Simulation summary

We ran PET-OMat-S (machine-learned potential) on gamma-Ag2WO4 (space group Fd-3m) and found that its V/N is 15.4 Å³ per atom.
When MgCdS<sub>2</sub> (space group Cm, No. 8) is calculated with r2SCAN, the V/N is 23.9 Å³ per atom.
We ran r2SCAN on NbCoGe (space group P6<sub>3</sub>mc, No. 186) and found that its V/N is 14.5 Å³ per atom.
When Cs2SnBrI3 (space group Immm) is calculated with PBEsol, the V/N is 47.9 Å³ per atom.
When CdGaAsSe (space group R3m, No. 160) is calculated with HSE12, the V/N is 25.4 Å³ per atom.
We ran PBEsol on Ag<sub>4</sub>Sc<sub>4</sub>CdIn<sub>3</sub>Al<sub>4</sub> (space group Immm, No. 71) and found that its V/N is 18.8 Å³ per atom.
When In<sub>3</sub>Ga<sub>2</sub>AsSb<sub>4</sub> (space group Imm2, No. 44) is calculated with MACE-MPA-0+D3(BJ) (machine-learned potential), the V/N is 31.1 Å³ per atom.
We ran SevenNet-0 (machine-learned potential) on rhombohedral KO<sub>3</sub>I (space group R3m, No. 160) and found that its V/N is 18.8 Å³ per atom. When KO3I (P1) is measured, the volume is 17.78 Å³/atom (diffraction).
We ran PBEsol on PdCu5Zn6 (space group Cmmm) and found that its V/N is 12.6 Å³ per atom.
When Mg<sub>2</sub>CdZnS<sub>3</sub>Te (space group Pm, No. 6) is calculated with PET-MAD-S 1.6 (machine-learned potential), the V/N is 24.8 Å³ per atom.
When ZrTiAs (space group I4/mmm) is calculated with r2SCAN+SOC, the V/N is 17.7 Å³ per atom.
We ran LDA on HfBi<sub>3</sub> (space group Cmcm, No. 63) and found that its V/N is 26.8 Å³ per atom.
When ScIn<sub>3</sub>Si<sub>4</sub>O<sub>14</sub> (space group R-3m, No. 166) is calculated with PBEsol, the V/N is 9.5 Å³ per atom.
We ran PET-OMAD-S (machine-learned potential) on TaNbN (space group P21/m) and found that its V/N is 13.2 Å³ per atom.
We ran r2SCAN+rVV10 on Y<sub>2</sub>Au<sub>2</sub>Bi (space group P4/mbm, No. 127) and found that its V/N is 24.1 Å³ per atom.
When Ba<sub>4</sub>SbBiO (space group I4mm, No. 107) is calculated with PBEsol, the V/N is 35.8 Å³ per atom.
When NbCr<sub>2</sub>SeS<sub>5</sub> (space group Cm, No. 8) is calculated with r2SCAN+rVV10, the V/N is 19.0 Å³ per atom.
When Cs2NbCl4I2 (space group I4/mmm) is calculated with PBEsol, the V/N is 33.8 Å³ per atom.
We ran HSE06 on ScSH (space group P-6m2) and found that its V/N is 12.3 Å³ per atom.
We ran PBEsol on ZnSb2 (space group P43212) and found that its V/N is 30.5 Å³ per atom.
When MgLa<sub>2</sub>FeSeS<sub>5</sub> (space group P1, No. 1) is calculated with MACE-MPA-0 (machine-learned potential), the V/N is 21.3 Å³ per atom.
We ran r2SCAN on Y<sub>2</sub>LuAlN (space group P4/mmm, No. 123) and found that its V/N is 21.0 Å³ per atom.
We ran PBEsol on TaW<sub>2</sub>B<sub>6</sub> (space group R-3m, No. 166) and found that its V/N is 8.8 Å³ per atom.
We ran HSE06 on BaSrCrO<sub>4</sub> (space group P2<sub>1</sub>/m, No. 11) and found that its V/N is 17.1 Å³ per atom.
When CeCoSb2 (space group P4/nmm) is calculated with SevenNet-0 (machine-learned potential), the V/N is 22.9 Å³ per atom.
When Co<sub>2</sub>Ni<sub>2</sub>GeSi<sub>3</sub> (space group Fmm2, No. 42) is calculated with PET-OMat-S (machine-learned potential) (remark: doubtful: it relaxed to a cell whose proportions differ from the given one's by over 8%), the V/N is 11.9 Å³ per atom.
We ran r2SCAN on NbMn (space group Pm-3m) and found that its V/N is 14.2 Å³ per atom.
We ran PET-OMAD-S (machine-learned potential) on Zr<sub>4</sub>Al (space group I4/m, No. 87) and found that its V/N is 20.9 Å³ per atom.
We ran MACE-MPA-0 (machine-learned potential) on ScGaNb<sub>2</sub>O<sub>8</sub> (space group P-1, No. 2) and found that its V/N is 11.6 Å³ per atom.
When K2SrZn2Se2S2 (space group Cm) is calculated with SevenNet-0+D3(BJ) (machine-learned potential), the V/N is 25.9 Å³ per atom.
When Fe (space group P6/mmm, No. 191) is calculated with MACE-MPA-0 (machine-learned potential), the V/N is 11.8 Å³ per atom. Measurements on Fe (Im-3m) find a volume of 11.78 Å³/atom (298 K, diffraction).
When TaNb<sub>3</sub>C<sub>4</sub> (space group Pm-3m, No. 221) is calculated with PBEsol, the V/N is 11.0 Å³ per atom.